How well do first-principles methods describe PbAl2Si2O8 (P-3)?

### Lattice constant c
| source | value | notes |
|---|---|---|
| hybrid DFT (HSE06) | 7.662 Å | calculated |
| lab | 7.6 Å | powder XRD |

### Lattice constant a
| source | value | notes |
|---|---|---|
| hybrid DFT (HSE06) | 5.224 Å | calculated |
| lab | 5.25 Å | powder XRD |